Simulation summary

formula & symmetry & system & theory & remark & result & lab value \\
\hline
LaCrO3 & R-3c & - & PBE & not the ground state & largest on-site spin moment 2.719 μB; relative total energy (Pm-3m phase taken as zero) -63.58 meV atom⁻¹ & LaCrO3 (Pnma): ordered moment 2.8 μB (powder, for Cr, neutron diffraction) \\
GeSi3 & R3m & at 1 GPa & LDA & without LO-TO splitting & top zone-centre optical mode 508 cm^-1 & Si0.75Ge0.25 (diamond-type random alloy, Fd-3m): highest zone-centre phonon 502 cm⁻¹ (film, 300 K, Raman scattering) \\
tetragonal BaCdAsF & P4/nmm & - & r²SCAN & - & cell volume per atom 23.6 Å^3/atom & - \\
Ta3Mn3Al2 & R3m & - & PBEsol & doubtful & net spin moment 0.12 Bohr magnetons per atom & - \\
monoclinic Si5Ge7 & C2 & - & r²SCAN & doubtful & direction-averaged hole mass mh (harmonic mean) 0.334 m₀ & - \\
hexagonal intermetallic CaPt5 & P6/mmm & +2% isotropic strain within the (11-20) plane & LDA & - & mean density of states in a window of roughly ±0.2 eV centred on EF 0.612 states/eV per atom & - \\
V2W3N5 & P-6m2 & - & PET-MAD-S 1.6 (machine-learned potential) & without LO-TO splitting & top zone-centre optical mode 610 cm^-1 & - \\
cubic Fe3GaB (iron gallium boride) & Pm-3m & ferromagnetic & PBEsol & - & lattice parameter a 3.776 Å; mass per unit volume 7.654 g/cc; average nearest-neighbor distance 2.044 Å & - \\
Fe5Co4Pt2Ni3 & P4mm & -3% uniaxial strain along [001] & SevenNet-l3i5 (machine-learned potential) & doubtful: it relaxed to a cell whose proportions differ from the given one's by over 8% & strain energy 1.003 meV atom⁻¹; uniaxial stress σ (positive in tension) -0.787 GPa & - \\
trigonal GeTa2C2Sn & P3m1 & - & LDA & - & mean density of states in a window of roughly ±0.2 eV centred on EF 0.548 states/eV per atom & - \\
rhombohedral SnGeO4 & R-3m & - & HSE06@PBE & - & calculated Eg^dir 3.967 eV & - \\
orthorhombic Na2In2O3Se & Imm2 & - & PBE+D3(BJ) & - & heat of formation -1.31 eV/atom & - \\
orthorhombic NaLaSi4 (sodium lanthanum silicide) & Pmmm & - & PBE & - & heat of formation -0.20 eV/atom & - \\
tetragonal BaTiO3 & P4mm & - & HSE06 & - & calculated band gap Eg 3.33 eV & band gap 3.4 eV (bulk) \\
trigonal Zr3V2S2Se8 & P3m1 & - & PBE & - & net spin moment 0.14 Bohr magnetons per atom & - \\
orthorhombic PtNiGe2 (platinum nickel germanide) & Pmn21 & - & r²SCAN & - & maximum distance from Ge to its first-shell neighbors 2.600 Å & - \\